DFT results

tetragonal Li₂HgI₄ in P4̄2m, no. 111
functional: PBEsol
density: 4.860 g/cm^3
average distance from each atom to its closest neighbor: 2.748 Å
a: 6.314 Å
c lattice constant: 6.188 Å
average nearest-neighbor distance at the 4-coordinate Li site: 2.736 Å

fcc Au, +1% [110] uniaxial strain
functional: r2SCAN
density: 18.62 g/cm^3
average distance from each atom to its closest neighbor: 2.912 Å
minimum first-shell distance around Au: 2.912 Å
longest center-to-vertex distance in the Au coordination polyhedron: 2.945 Å
mean lateral strain ε_lat: -0.423 %
measured: unstrained Au (native gold, Fm-3m): density 19.3 g/cm³

triclinic ScZn₂SbS₅O in P1, no. 1
functional: r2SCAN
density: 4.206 g/cm^3
average distance from each atom to its closest neighbor: 2.220 Å
a: 6.082 Å
cell parameter along the b axis: 6.207 Å
c lattice constant: 6.396 Å
average distance between O and its 3 nearest neighbours: 2.068 Å

Rb3LaBr6 in R-3
functional: r2SCAN
density: 3.290 g/cm^3
average distance from each atom to its closest neighbor: 3.093 Å
a: 8.657 Å
c lattice constant: 20.41 Å
average nearest-neighbor distance at the 6-coordinate La site: 2.948 Å

orthorhombic Co₄Al₂InGe in Pmmm, no. 47
functional: r2SCAN
density: 7.972 g/cm^3
average distance from each atom to its closest neighbor: 2.457 Å
a: 2.938 Å
cell parameter along the b axis: 4.134 Å
c lattice constant: 8.182 Å
average distance between Al and its 14 nearest neighbours: 2.696 Å

V2Fe in P-3m1
functional: r2SCAN
density: 7.329 g/cm^3
average distance from each atom to its closest neighbor: 2.468 Å
a: 4.072 Å
c lattice constant: 4.977 Å
average nearest-neighbor distance at the 8-coordinate Fe site: 2.492 Å

Mo2AlC in R-3m
functional: r2SCAN
density: 7.173 g/cm^3
average distance from each atom to its closest neighbor: 2.291 Å
a: 2.975 Å
c lattice constant: 20.92 Å
average nearest-neighbor distance at the 3-coordinate Mo site: 2.107 Å

tetragonal ZnAl₄Si in I4₁/amd, no. 141
functional: r2SCAN
density: 3.141 g/cm^3
average distance from each atom to its closest neighbor: 2.575 Å
a: 5.992 Å
c lattice constant: 11.86 Å
average nearest-neighbor distance at the 8-coordinate Zn site: 2.570 Å

tetragonal ZnO in P4₂/mnm, no. 136
functional: r2SCAN
density: 5.473 g/cm^3
average distance from each atom to its closest neighbor: 1.939 Å
a: 5.513 Å
c lattice constant: 3.249 Å
average nearest-neighbor distance at the 4-coordinate Zn site: 1.974 Å
measured: ZnO (zincite, P63mc): density 5.6 g/cm³ (synthetic)

cubic NbFeCoSi in F4̄3m, no. 216
functional: PBEsol
density: 8.011 g/cm^3
average distance from each atom to its closest neighbor: 2.513 Å
a: 5.804 Å
average nearest-neighbor distance at the 8-coordinate Nb site: 2.513 Å

tetragonal Ta₃NbW₂Mo₂ in I4mm, no. 107
functional: r2SCAN
density: 14.85 g/cm^3
average distance from each atom to its closest neighbor: 2.785 Å
a: 4.553 Å
c lattice constant: 12.89 Å
average distance between Ta and its 8 nearest neighbours: 2.790 Å
average distance between Nb and its 8 nearest neighbours: 2.789 Å

KSe8 in I-4m2
functional: r2SCAN
density: 3.506 g/cm^3
average distance from each atom to its closest neighbor: 2.350 Å
a: 7.569 Å
c lattice constant: 11.09 Å
average nearest-neighbor distance for selenium atoms: 2.211 Å

rhombohedral Hg₇S₅Te₂ in R3m, no. 160
functional: r2SCAN
density: 7.552 g/cm^3
average distance from each atom to its closest neighbor: 2.598 Å
a: 4.316 Å
c lattice constant: 74.40 Å
average nearest-neighbor distance at the 4-coordinate Hg site: 2.653 Å

trigonal SrIrRhS₆ in P312, no. 149
functional: PBEsol
density: 5.372 g/cm^3
average distance from each atom to its closest neighbor: 2.416 Å
a: 6.519 Å
c lattice constant: 4.830 Å
average nearest-neighbor distance at the 2-coordinate S site: 2.364 Å

monoclinic ScTeSe in Cm, no. 8
functional: r2SCAN
density: 4.968 g/cm^3
average distance from each atom to its closest neighbor: 2.695 Å
average nearest-neighbor distance for selenium atoms: 2.647 Å
average nearest-neighbor distance for tellurium atoms: 2.693 Å

tetragonal Ti₂GeAsTe₂ in P4̄m2, no. 115
functional: r2SCAN+D3(BJ)
density: 6.501 g/cm^3
average distance from each atom to its closest neighbor: 2.712 Å
a: 3.644 Å
c lattice constant: 9.592 Å
average nearest-neighbor distance at the 8-coordinate Ge site: 2.628 Å

monoclinic Mg₂SnPbS₂Se₂ in Cm, no. 8
functional: HSE06
density: 5.367 g/cm^3
average distance from each atom to its closest neighbor: 2.675 Å
a: 13.86 Å
cell parameter along the b axis: 3.962 Å
c lattice constant: 6.781 Å
∠(a, c) of the conventional cell: 97.54 deg

BaAu2SnO2Se2 in C2
functional: HSE06
density: 6.313 g/cm^3
average distance from each atom to its closest neighbor: 2.176 Å
a: 9.282 Å
cell parameter along the b axis: 10.16 Å
c lattice constant: 6.284 Å
∠(a, c) of the conventional cell: 131.8 deg

BaMg2AgAl in I4mm
functional: r2SCAN
density: 3.932 g/cm^3
average distance from each atom to its closest neighbor: 2.934 Å
a: 4.876 Å
c lattice constant: 11.40 Å
average nearest-neighbor distance at the 5-coordinate Al site: 2.825 Å

tetragonal ordered TiIn₀.₂Al₀.₈ in P4/mmm, no. 123
functional: r2SCAN
density: 4.613 g/cm^3
average distance from each atom to its closest neighbor: 2.829 Å
a: 2.850 Å
c lattice constant: 20.48 Å
average nearest-neighbor distance at the 12-coordinate In site: 2.969 Å

monoclinic Bi₄S₄I₃Cl in Cm, no. 8
functional: r2SCAN+D3(BJ)
density: 5.958 g/cm^3
average distance from each atom to its closest neighbor: 2.869 Å
a: 27.26 Å
cell parameter along the b axis: 4.117 Å
c lattice constant: 7.102 Å
∠(a, c) of the conventional cell: 105.1 deg

monoclinic TiSeTe in C2/m, no. 12
functional: r2SCAN+rVV10
density: 5.671 g/cm^3
average distance from each atom to its closest neighbor: 2.616 Å
a: 14.19 Å
cell parameter along the b axis: 3.647 Å
c lattice constant: 6.364 Å
∠(a, c) of the conventional cell: 115.2 deg
measured: TiSeTe (CdI2 type, P-3m1): density 5.79 g/cm³ (X-ray diffraction)

monoclinic CSi₂ in C2/m, no. 12
functional: r2SCAN
density: 2.837 g/cm^3
average distance from each atom to its closest neighbor: 1.822 Å
a: 11.21 Å
cell parameter along the b axis: 3.260 Å
c lattice constant: 4.837 Å
∠(a, c) of the conventional cell: 115.5 deg

TaNb2Mo3 in Cmmm
functional: r2SCAN
density: 10.87 g/cm^3
average distance from each atom to its closest neighbor: 2.783 Å
a: 4.553 Å
cell parameter along the b axis: 13.66 Å
c lattice constant: 3.216 Å
average nearest-neighbor distance at the 8-coordinate Ta site: 2.789 Å

rhombohedral MgGa₂SiO₆ in R3, no. 146
functional: r2SCAN
density: 5.214 g/cm^3
average distance from each atom to its closest neighbor: 1.842 Å
a: 4.890 Å
c lattice constant: 13.28 Å
average nearest-neighbor distance at the 6-coordinate Si site: 1.804 Å

cubic LiZnSb
functional: r2SCAN
density: 5.046 g/cm^3
average distance from each atom to its closest neighbor: 2.748 Å
a: 6.345 Å
average nearest-neighbor distance at the 8-coordinate Sb site: 2.748 Å
measured: a = 6.23 Å (powder); LiZnSb (GaGeLi type, P63mc): density 5.222 g/cm³

tetragonal La₂AsTe in P4/mmm, no. 123
functional: r2SCAN
density: 6.250 g/cm^3
average distance from each atom to its closest neighbor: 3.171 Å
a: 4.485 Å
c lattice constant: 6.345 Å
average nearest-neighbor distance at the 6-coordinate Te site: 3.172 Å

tetragonal Li₂CaOTe in P4/mmm, no. 123
functional: HSE06
density: 3.767 g/cm^3
average distance from each atom to its closest neighbor: 2.382 Å
a: 4.359 Å
c lattice constant: 4.584 Å
average nearest-neighbor distance at the 12-coordinate Te site: 3.136 Å

Ba2ZnO3 in Cmc21
functional: PBEsol
density: 6.059 g/cm^3
average distance from each atom to its closest neighbor: 2.154 Å
a: 12.38 Å
cell parameter along the b axis: 5.894 Å
c lattice constant: 5.828 Å
average nearest-neighbor distance at the 5-coordinate Ba site: 2.671 Å

GaAl5N3As3 in P3m1
functional: r2SCAN
density: 4.096 g/cm^3
average distance from each atom to its closest neighbor: 2.061 Å
a: 3.554 Å
c lattice constant: 17.47 Å
average nearest-neighbor distance at the 4-coordinate As site: 2.348 Å

tetragonal ordered Mg₀.₅Zn₀.₅Hf in P4mm, no. 99
functional: r2SCAN
density: 9.292 g/cm^3
average distance from each atom to its closest neighbor: 2.889 Å
a: 3.155 Å
c lattice constant: 8.018 Å
mean first-shell distance at the Hf site: 3.118 Å

tetragonal AuSn₂ in I4/mcm, no. 140
functional: PBEsol
density: 10.36 g/cm^3
average distance from each atom to its closest neighbor: 2.952 Å
a: 6.960 Å
c lattice constant: 5.748 Å
average nearest-neighbor distance at the 10-coordinate Au site: 2.968 Å
measured: AuSn2 (Pbca): density 10.168 g/cm³ (296.9 K, specific gravity of alloy at this composition)